Formula; Space group; Case; Functional; Remark; Result; expt.
CsCdF2I; Pmmm; -; PBE+D3(BJ); -; theoretical Eg (direct) 2.350 eV; -
Mo4S5Se3; Cm; -; DFT-PBE; doubtful: it includes the strain energy of another functional's geometry; formation enthalpy -0.88 eV per atom; -
Mo₂P₄ReTa; Pmm2, orthorhombic; ε_biax = -2% in the (001) plane; DFT-PBE; -; volume per atom 14.5 Å3/atom; -
orthorhombic lanthanum tantalate; -; -; MACE-MPA-0+D3(BJ) (machine-learned potential); -; volume per atom 13.8 Å3/atom; volume = 13.61 Å³/atom (diffraction)
aluminum niobate; P2₁/c, monoclinic; -; DFT-PBE; doubtful; CBM effective mass 1.15 mₑ; -
ordered Ta₀.₅Nb₀.₅P; Pmm2, orthorhombic; -; DFT-PBEsol; doubtful; DOS within ~0.2 eV of EF 0.110 states/eV per atom; -
ordered Sn₀.₂Ge₀.₈Te; R3m, rhombohedral; -; DFT-PBEsol; -; formation enthalpy -0.13 eV per atom; -
MoS₂Te₂W; -; free-standing 2D crystal, biaxial in-plane strain ε = +4.8%; DFT-PBE; -; E_vac − EF 5.02 eV; -
ordered Hf₀.₅Zr₀.₅O₂; Pc, monoclinic; -; DFT-PBE; doubtful; directionally averaged hole effective mass (harmonic mean) 1.929 mₑ; -
WTe2; -; sheet, +2% biaxial strain in its plane; HSE06@PBE; -; IP 4.83 eV; -
AgCuPdSn; F-43m; -; DFT-PBEsol; -; "calculated density 10.35 g cm⁻³; ⟨dNN⟩ 2.744 Å; a 6.337 Å; average Pd-site bond length (8 nearest neighbors) 2.744 Å"; -
BiLa₂Pd₂; P4/mbm, tetragonal; -; PET-MAD-S 1.6 (machine-learned potential); -; formation enthalpy -1.01 eV per atom; -
AlMg; P2/m, monoclinic; -; DFT-r2SCAN; -; DOS within ~0.2 eV of EF 0.423 states/eV per atom; -
lanthanum tritelluride; -; free-standing 2D crystal, biaxial in-plane strain ε = +1%; DFT-PBE; -; "⟨dNN⟩ 3.227 Å; height difference Δz between the highest and lowest atoms 9.494 Å; d_min(La–first shell) 3.292 Å; longest La bond length in the first coordination shell 3.437 Å"; -
Au₃Bi₂Sb; P3m1, trigonal; -; DFT-PBEsol; -; formation enthalpy 0.23 eV per atom; -
GeO₆SnZn₂; C2/m, monoclinic; [001] axis strained uniaxially by +1%; DFT-PBEsol; -; volume per atom 11.5 Å3/atom; -